Measurements on AlAsO4 (P3121) find a formation enthalpy of -1431.1 kJ/mol (298.15 K). With r2SCAN, we obtain for orthorhombic AlAsO4 (Cmmm) an E_form of -2.17 eV/atom.

With r²SCAN+rVV10, we obtain for hexagonal InBaGeH (P63mc) an E_form of -0.56 eV/atom.

Experiment gives RuGa (Pm-3m) a formation enthalpy of -70.8 kJ/mol, or -0.367 eV per atom (give or take 0.024, by direct synthesis calorimetry). With PBE, we obtain for B2 RuGa (Pm-3m) an E_form of -0.27 eV/atom.

Calculations on trigonal Mg2BaSb2 (P-3m1) with r²SCAN+rVV10 yield an E_form of -0.96 eV/atom.